low cristobalite (SiO2), (001)-plane biaxial strain: -0.75%
functional: DFT-LDA
orientationally averaged electronic relative permittivity εr,∞: 2.293
static refractive index n(0) averaged over directions: 1.514
double refraction (ne − no): -0.002
experimental value: unstrained SiO2 (P41212): electronic permittivity = 2.2 (along c); unstrained SiO2 (low-cristobalite, P41212): refractive index = 1.487 (at 589 nm, 298 K, synthetic, mean index, white light, immersion); unstrained SiO2 (α-cristobalite, P41212): size of the birefringence = 0.003 (at 589 nm, approximate value)